{"formula": "beta-InSe", "sg": "P63/mmc", "xc": "hybrid DFT (HSE06)", "computed smallest direct gap [eV]": 0.975, "lab value": "band gap 1.27 eV (300 K, optical absorption)"}
{"formula": "rhombohedral AlBiO3", "case": "uniaxial strain ε = +2.4% along [0001]", "xc": "GLLB-SC", "computed smallest direct gap [eV]": 5.212}
{"formula": "InNaBr4", "sg": "#156", "case": "uniaxial strain ε = -1% along [11-20]", "xc": "LDA (VWN)", "remark": "doubtful: the gap is so narrow that the bands may be crossed or inverted", "computed smallest direct gap [eV]": 0.044}
{"formula": "calcium hydride chloride (CaHCl)", "sg": "#194", "xc": "GW (G₀W₀@PBE)", "computed smallest direct gap [eV]": 6.171}
{"formula": "silica (SiO2)", "sg": "#1", "case": "-1.2% biaxial strain parallel to (001)", "xc": "PBE0@PBE", "computed smallest direct gap [eV]": 8.336, "lab value": "unstrained SiO2 (P42/mnm): optical gap 8.75 eV (single crystal, 290 K, optical absorption threshold)"}
{"formula": "SiGe", "sg": "#25", "xc": "PBE+SOC", "computed smallest direct gap [eV]": 0.621}
{"formula": "AlScP2", "sg": "#156", "xc": "DFT (LDA)", "computed smallest direct gap [eV]": 1.655}
{"formula": "YLiOS", "sg": "P3m1", "xc": "PBE0@PBE", "computed smallest direct gap [eV]": 4.344}
{"formula": "AlB5N6", "sg": "#156", "xc": "DFT (LDA)", "computed smallest direct gap [eV]": 4.585}
{"formula": "alpha-boron", "xc": "DFT (LDA)", "computed smallest direct gap [eV]": 1.849, "lab value": "B (amorphous): smallest direct gap 1.38 eV (film, from spectral dependence of imaginary permittivity, optical constants)"}
{"formula": "Zr2PbBaO6", "sg": "#38", "case": "+2.4% (001) biaxial strain, out-of-plane dimension fixed", "xc": "HSE06@PBE", "computed smallest direct gap [eV]": 4.881}
{"formula": "PbSiCTe", "sg": "#160", "case": "at p = 1 GPa", "xc": "DFT-PBE", "remark": "doubtful: the gap is so narrow that the bands may be crossed or inverted", "computed smallest direct gap [eV]": 0.440}
{"formula": "Ti2SrPbO6", "sg": "#99", "xc": "HSEsol", "computed smallest direct gap [eV]": 3.706}
{"formula": "SnAg2Br6", "sg": "#225", "case": "at the lattice parameters of K2SnBr6", "xc": "HSE06@PBE", "computed smallest direct gap [eV]": 2.151}
{"formula": "FeSi-type ruthenium monosilicide", "sg": "#198", "xc": "DFT-PBEsol", "computed smallest direct gap [eV]": 0.311, "lab value": "band gap 0.31 eV (activated resistivity)"}
{"formula": "alpha-gallium nitride", "case": "-0.75% biaxial strain parallel to (0001)", "xc": "HSE06@PBE", "computed smallest direct gap [eV]": 3.260, "lab value": "unstrained GaN (P63mc): band gap 3.44 eV (direct)"}
{"formula": "ZrHf2S6", "case": "sheet", "xc": "HSE06@PBE", "computed smallest direct gap [eV]": 2.257}
{"formula": "SnGe3SSe3", "sg": "Pm", "xc": "rSCAN", "computed smallest direct gap [eV]": 1.065}
{"formula": "Ge2Y2Te5", "sg": "#164", "xc": "HSEsol", "computed smallest direct gap [eV]": 1.289}
{"formula": "CuGaW2O8", "sg": "C2/c", "case": "+2% biaxial strain in the (100) plane, other dimensions held", "xc": "PBE0", "computed smallest direct gap [eV]": 2.680}
{"formula": "zinc-blende scandium nitride", "xc": "hybrid DFT (HSE06)", "computed smallest direct gap [eV]": 3.613, "lab value": "ScN (rock-salt, Fm-3m): smallest direct gap 2.1 eV"}
{"formula": "ZnHgI4", "sg": "P-4m2", "case": "-0.8% uniaxial strain along [100]", "xc": "PBE+D3", "computed smallest direct gap [eV]": 1.596}
{"formula": "cesium auride (CsAu)", "sg": "#221", "xc": "LAK", "computed smallest direct gap [eV]": 2.221}
{"formula": "pre-perovskite PbTiO3", "sg": "I4/m", "case": "+3.6% biaxial strain in the (001) plane, other dimensions held", "xc": "PW91", "computed smallest direct gap [eV]": 2.328}